First-principles data

[r2SCAN+rVV10] stannite HgCu₂GeTe₄, (1 0 1) facet: surface energy per unit area = 0.50 J m⁻²
[DFT (PBEsol)] Al₂SiTe in I4̄2d, temperature: 300: c-axis lattice thermal conductivity at 300 K (BTE, PBEsol) = 11.99 W/(m·K)
[G0W0 with spin-orbit coupling] RaSiO₃ in Pm3̄m: computed energy gap = 2.19 eV
[Meep, on r2SCAN+rVV10 with the gap of HSE06] CaTeO₃ (calcium tellurite) in P2₁: zone efficiency of a planar lens at 532 nm = 21.9 %
[r2SCAN+rVV10] LiSr₄CuO₁₀C₂ in I4̄2m: K0 = 91 GPa
[r2SCAN meta-GGA] TlNiTm₄ in F4̄3m, (1 1 0) facet, spin-unpolarized: surface energy per unit area = 1.25 J m⁻²
[r2SCAN meta-GGA] InCdPS in R3m: formation enthalpy = -0.58 eV atom⁻¹
[r2SCAN with the gap of HSE06, with independent particles] Sc₂La₂BaO₇ in P4₂/mnm: thin-film extinction coefficient (k) at λ = 365 nm = 0.00, film refractive index at 365 nm = 2.13
[HSE06 hybrid DFT] MgGe2O3 in Pnma: computed energy gap = 2.28 eV
[r2SCANh] russellite BWO: formation enthalpy = -1.80 eV atom⁻¹; vs experiment: formation enthalpy = -1441 kJ/mol (oxide-melt solution calorimetry)
[the Boltzmann equation for a metal (on r2SCAN's electron-phonon coupling, with PBEsol's spin-orbit correction)] Zr2Be2Tl in P4/mbm, spin-orbit: if heavy: r2SCAN electron-phonon resistivity at 300 K, SOC-corrected where applicable = 42.54 μΩ cm, electron-phonon resistivity at 300 K along the direction of highest conductivity = 28.83 μΩ cm, maximum-to-minimum directional resistivity ratio = 1.94, electronic mean free path ℓ at T = 300 K from r²SCAN, with any spin–orbit coupling correction included = 5.7 nm, Drude relaxation time at 300 K (r2SCAN, with any spin-orbit correction) = 12.9 fs, r2SCAN square-wire resistivity ρ (w = 8 nm, T = 300 K, any SOC correction included) = 43.9 μΩ cm
[r2SCAN+rVV10] Hf2Te3 in R-3, (0001) surface: surface energy per unit area = 0.78 J m⁻²
[a learned potential, quasi-harmonic to first order, on a structure that the potential relaxed and DFT didn't] Al₂Ag₄Y in I4/mmm: αL (directional avg., 300 K, ML potential) = 15.8 ×10⁻⁶ K⁻¹, MLIP-predicted mean CLTE, 300 K to 1000 K = 16.3 ×10⁻⁶ K⁻¹, thermodynamic Grüneisen parameter at 300 K computed with a machine-learned interatomic potential = 2.16, constant-volume temperature derivative of pressure at 300 K from a machine-learned force field = 4.74 MPa/K, a-axis CTE at 300 K (MLIP) = 16.3 ×10⁻⁶ K⁻¹, linear thermal expansion coefficient along the b axis at 300 K from a machine-learned potential = 16.3 ×10⁻⁶ K⁻¹
[strained cells' stresses (r2SCAN+rVV10)] hexagonal antiperovskite BiBa₃N, temperature: 600, carriers: holes, doping: 19: longitudinal modulus used as AMSET input = 51 GPa
[r2SCAN meta-GGA] RaNb7O9 in P4/mmm: formation enthalpy = -2.49 eV atom⁻¹
[r2SCAN meta-GGA] Al₂PdLi in Fm3̄m: cell volume per atom = 13.9 A^3/atom; vs experiment: volume = 13.81 Å³/atom (diffraction)